## CrMoNb₆ (space group I4/mmm)
r2SCAN results
volume per atom: 17.0 Å3/atom

## TiNiRhPd (space group Pmmm)
r2SCAN results
volume per atom: 13.4 Å3/atom

## CuPY (space group P-6m2)
r2SCAN results
volume per atom: 17.5 Å3/atom

## Hf2PtAl3 (space group R-3m)
r2SCAN results
volume per atom: 16.8 Å3/atom

## AgLa₄Ru (space group F-43m)
r2SCAN results
volume per atom: 29.1 Å3/atom

## Cl₆KMnNp (space group P-31c)
r2SCAN+U results
volume per atom: 31.0 Å3/atom

## Cs5AsP4Se12 (space group P42/m)
r2SCAN+rVV10 results
volume per atom: 32.8 Å3/atom
experiment: volume = 32.66 Å³/atom (100 K, diffraction)

## Mn₄NiTa₅ (space group P4/mmm)
r2SCAN results
volume per atom: 14.2 Å3/atom

## Y6Si2AsS3 (space group C2/m)
r2SCAN results
volume per atom: 23.3 Å3/atom

## AgCa₅Pd₂ (space group I4/mcm)
r2SCAN results
volume per atom: 27.5 Å3/atom

## CoSeS (space group P213)
r2SCAN results
volume per atom: 15.5 Å3/atom

## C₁₆H₄AgCl₄N₈ (space group I4₁/a)
r2SCAN+rVV10 results
volume per atom: 13.6 Å3/atom

## Ga₃SiSr₂ (space group P-6m2)
r2SCAN results
volume per atom: 24.8 Å3/atom

## CrI₆U (space group C2/m)
r2SCAN+U+rVV10 results
volume per atom: 40.6 Å3/atom

## Co₈Fe₂Ni (space group C2/m)
r2SCAN results
volume per atom: 11.0 Å3/atom

## BGa₃Ta₅ (space group P6₃/mcm)
r2SCAN results
volume per atom: 15.3 Å3/atom

## BaCu₂GeS₄ (space group I222)
r2SCAN results
volume per atom: 23.0 Å3/atom
experiment: BaCu2GeS4 (P31): volume = 21.65 Å³/atom (diffraction)

## C₂Hf₄SbZn (space group P-6m2)
r2SCAN results
volume per atom: 16.8 Å3/atom

## HfPt₂ (space group Cmcm)
r2SCAN results
volume per atom: 17.2 Å3/atom

## As₇Lu₂Ni₁₂ (space group P-6)
r2SCAN results
volume per atom: 13.3 Å3/atom

## Te₈Y₅ (space group C2/m)
r2SCAN+rVV10 results
volume per atom: 35.6 Å3/atom

## Br₇Pb₃Tl (space group C2/m)
r2SCAN+rVV10 results
volume per atom: 33.1 Å3/atom

## Cl₈CrK₂Tl (space group P2/m)
r2SCAN+U+rVV10 results
volume per atom: 27.6 Å3/atom

## Ag₅Zn (space group P4/mmm)
r2SCAN results
volume per atom: 16.7 Å3/atom